Compound, Space group, System, Method, Result, expt.
LaIn3, Pm-3m, -, revPBE, unit cell dimension a 4.838 angstrom, a = 4.739 Å
ScCu2, I4/mmm, -, rVV10, formation energy per atom -0.3 eV atom⁻¹, -
ZnB12O14(OH)10, P21/c, -, BEEF-vdW, calculated lowest direct bandgap 5.84 eV, -
Na2CdSnS4, C2, on the r2SCAN+rVV10 structure, r²SCAN with spin-orbit coupling, calculated lowest direct bandgap 2.42 eV, -
BSb, F-43m, -, RPBE, V/N 19 Å3/atom, -
C54 TiSi2, -, -, revTPSS, V/N 14 Å3/atom, volume = 14.14 Å³/atom (diffraction)
β-Mg2Si, -, -, PBEsol, formation energy per atom -0.2 eV atom⁻¹, formation enthalpy = -63.59 kJ/mol (cubic)
D03 Fe3Ga, Fm-3m, -, PBEsol, c33 238 GPa; c44 154 GPa; c66 154 GPa, -